Calculated properties

crystal, space group, case, functional, result, lab value
orthorhombic thallium calcium bromide, Cmcm, -, an optimally tuned hybrid (PBE-based), tuned short-range exact-exchange admixture 46.0 %; second central moment of the Wannier function used in the tuning procedure 2.47 Å², -
CdNiVO4, Imma, transition: Curie, "r2SCAN fit to orders, Monte Carlo", TC from Jij fitted to energies of spin configurations 60 K, -
cubic AsBr3Ca3, Pm-3m, -, r2SCAN+rVV10, net magnetization 0.00 μB per atom, -
orthorhombic Bi3F6N, Pbcm, compare: mixture, RPBE, V0 (RPBE) 17.71 Å3/atom; RPBE formation energy -1.710 eV atom⁻¹, -
triclinic sodium metaperiodate, P-1, -, GGA-PBE, V/N 21.7 Å3/atom, NaIO4 (I41/a): volume 14.18 Å³/atom (diffraction)
hexagonal F6LuTl, P-6, -, r2SCAN+rVV10, calculated density 8.11 g/cm3; energy relative to competing phases 21 meV/atom; cohesive energy 4.77 eV atom⁻¹, -
rhombohedral BaFe4La3O12, R32, -, r2SCAN+U, computed Eg 0.00 eV, -
CrVO4-type vanadium(III) orthophosphate, Cmcm, -, r2SCAN+U+rVV10, net magnetization 0.00 μB per atom, -
rhombohedral B2MnO6Ti, R-3, element: Mn, PBEsol+U+V, mean U_LR 6.77 eV; mean linear-response V (metal–ligand) 0.80 eV; d-projected weight at the valence-band maximum (VBM) within PBEsol+U+V 22 %, -
orthorhombic NiSi3Y2, C2221, -, r²SCAN, net magnetization 0.00 μB per atom, -
Ga2HfF6, R-3, -, r2SCAN+rVV10, V/N 16.5 Å3/atom, -
cubic Ba2BiCuO6, Fm-3m, -, r²SCAN, ΔEf -1.77 eV atom⁻¹, -
orthorhombic Co2Si3Y2Zn, Amm2, -, r²SCAN, ΔEf -0.72 eV atom⁻¹, -
rhombohedral BaC2CdO6, R-3, -, r2SCANh, computed direct band gap 5.42 eV; calculated density 4.45 g/cm3; energy relative to competing phases 30 meV/atom, -
trigonal GaIO6Pb, P312, -, r2SCANh, computed Eg 3.21 eV, -
monoclinic CdClO2Sb, P21/m, -, r²SCAN, ΔEf -1.43 eV atom⁻¹, -
orthorhombic Au3Cs3P2, Cmcm, -, HSE, computed direct band gap 1.78 eV, -
tetragonal Ag2O4Sr, I41/a, -, r²SCAN, ΔEf -1.12 eV atom⁻¹, -
rhombohedral Br6CaCs2Sc, R3m, -, r2SCAN+rVV10, net magnetization 0.00 μB per atom, -
cubic O6SiSnSr2, Fm-3m, -, r2SCANh, net magnetization 0.00 μB per atom, -
GdGaWO6, P-1, -, r²SCAN, net magnetization 0.00 μB per atom, -
rhombohedral CrF6Fe, R-3, -, GGA-PBE, calculated density 3.52 g/cm3; energy relative to competing phases -6 meV/atom; cohesive energy 4.43 eV atom⁻¹, -
rhombohedral K4Sb3Zn3, R3m, -, r2SCAN+rVV10, V/N 34.9 Å3/atom, -
gamma-palladium dichloride, -, -, HSE06+D3, net magnetization 0.00 μB per atom, -
tetragonal B6NiSc2, P4/mbm, treated as non-magnetic, GGA-PBE, V/N 9.5 Å3/atom, -
orthorhombic Cu2HfTe4Tl2, C222, -, r2SCAN+rVV10, rigidity modulus 13.7 GPa; Young's modulus E 36.2 GPa, -
hexagonal NNaZn, P63/mmc, -, r²SCAN, calculated density 4.20 g/cm3; energy relative to competing phases 5 meV/atom; cohesive energy 2.55 eV atom⁻¹; DOS at EF 0.00 per eV per atom, -
tetragonal InMo2Nb2O6, P4/mbm, -, r²SCAN, ΔEf -2.00 eV atom⁻¹, -
LiEuBeF5, P3, -, r²SCAN, calculated density 5.01 g/cm3; energy relative to competing phases 63 meV/atom; cohesive energy 5.10 eV atom⁻¹, -
tetragonal dipotassium tetrafluorozincate, I4/mmm, -, r2SCAN+rVV10, calculated density 3.47 g/cm3; energy relative to competing phases -3 meV/atom; cohesive energy 3.92 eV atom⁻¹, -
cubic BaKSb, F-43m, -, r2SCAN+rVV10, calculated density 3.60 g/cm3; cohesive energy 2.94 eV atom⁻¹, -
monoclinic dipotassium ferrate, C2/m, -, r²SCAN, maximum on-site magnetic moment 1.27 Bohr magnetons; saturation magnetization 0.00 T; energetic preference for ferromagnetism over the lowest-lying alternative ordering -5 meV per magnetic atom, -